First-principles data

compound & symmetry & theory & E$_{form}$ [eV/atom] & experimental value \\
\hline
AgAuTe & P2$_{1}$/c, No. 14 & r²SCAN & -0.10 & - \\
Pt$_{2}$Si (diplatinum silicide) & P$\bar{6}$2m, No. 189 & r²SCAN & -0.65 & Pt2Si (I4/mmm): formation enthalpy -190 kJ/mol (298.15 K, calorimetry) \\
Hf6C5 & C2/m & r²SCAN & -1.04 & - \\
InN$_{3}$Y$_{4}$ & Cmcm, No. 63 & r²SCAN & -1.59 & - \\
AlB$_{2}$ (aluminum diboride) & P6/mmm, No. 191 & r²SCAN & -0.05 & formation enthalpy -67 kJ/mol (hexagonal) \\
Ti4Ta3Ni & Im-3m & r²SCAN & 0.06 & - \\
BaZn2Sn2 & P4/nmm & r²SCAN & -0.47 & - \\
In$_{2}$La$_{4}$O & I4/mmm, No. 139 & GGA-PBEsol & -1.08 & - \\
KO$_{8}$Ti$_{4}$ & I4/m, No. 87 & r²SCAN & -3.19 & - \\
Zr2Ge & P-62m & r²SCAN & -0.78 & - \\
BrCl$_{4}$InSn$_{2}$ & I4/mcm, No. 140 & r²SCAN & -1.03 & - \\
BaMn2Ge2 & I4/mmm & r²SCAN & -0.50 & - \\
C15b MgNi$_{4}$Y & - & GGA-PBEsol & -0.39 & - \\
Mg2ZnSeS2 & Cmc21 & r²SCAN & -1.37 & - \\
HfMoN$_{2}$ & Pnma, No. 62 & r²SCAN & -1.28 & - \\
SrCaP2 & P-62m & r²SCAN & -1.22 & - \\
SrHfN2 & P4/nmm & r2SCAN+rVV10 & -1.68 & - \\
Sc3Sb2Se & Immm & r²SCAN & -1.34 & - \\
HfSnS3 & Pnma & HSE06+D3 & -1.29 & - \\
NaNbO2 & P63/mmc & r²SCAN & -2.47 & - \\
CuCd2InS4 & Cm & HSE & -0.67 & - \\
As$_{6}$Sn$_{2}$Sr$_{5}$ & Pbam, No. 55 & r2SCAN+rVV10 & -1.10 & - \\
K3NaW2O8 & C2/c & HSE & -2.19 & - \\
TaS$_{2}$ (tantalum(IV) sulfide) & P6$_{3}$mc, No. 186 & vdW-DF3-opt2 & -1.14 & TaS2 (phase not stated): formation enthalpy -84.6 kcal/mol (298 K) \\
Ti6CSe2 & C2/m & r²SCAN & -0.86 & - \\
Li$_{2}$Si$_{2}$SrZn$_{2}$ & R$\bar{3}$m, No. 166 & r²SCAN & -0.42 & - \\
Rb3TaO4 & Pnma & HSE & -2.25 & - \\
ordered MgGe$_{0.5}$Si$_{0.5}$N$_{2}$ & Pc, No. 7 & r2SCAN+rVV10 & -1.10 & - \\
CaGa$_{2}$Ge$_{2}$O$_{8}$ & P$\bar{1}$, No. 2 & r2SCAN+rVV10 & -2.20 & - \\
Nb$_{3}$S$_{2}$ & Pnma, No. 62 & r2SCAN+rVV10 & -0.88 & - \\
AsGdOZn & P4/nmm, No. 129 & r²SCAN & -2.00 & - \\
Pd$_{2}$Te & Pnma, No. 62 & r²SCAN & -0.32 & - \\